Q: What does PET-MAD-S 1.6+D3(BJ) (machine-learned potential) give for Cd3Hg2S3Se2 [R3m] (-0.5% biaxial strain in the (0001) plane)?
A: The volume is 26.5 Å^3/atom.

Task: estimate the r2SCAN+rVV10 result for InGaS2 [P-6m2] (+4.5% biaxial strain in the (0001) plane).
Answer: volume 25.3 Å^3/atom

Q: What does PBE+D3(BJ) give for monoclinic W2Mo2SSe7 [Cm, #8] (-0.75% biaxial strain in the (100) plane)?
A: The volume is 19.3 Å^3/atom.

Task: estimate the DFT (PBE) result for trigonal Si5NbC3N3 [P3m1, #156].
Answer: volume 10.3 Å^3/atom

Q: What does LAK give for β-brass (ZnCu) [Pm-3m]?
A: The volume is 13.2 Å^3/atom.
When it is measured, the volume is 12.77 Å³/atom (diffraction).

Task: estimate the CHGNet 0.3.0+D3(BJ) (machine-learned potential) result for In5Sc3N8 [Cmm2] (-0.75% biaxial strain in the (010) plane).
Answer: volume 15.2 Å^3/atom

Q: What does DFT (LDA) give for rhombohedral CdIn4As4S [R3m, #160]?
A: The volume is 27.0 Å^3/atom.

Task: estimate the DFT (r2SCAN) result for orthorhombic Ti3VSi8 [Amm2, #38] (-0.8% biaxial strain in the (001) plane).
Answer: volume 13.7 Å^3/atom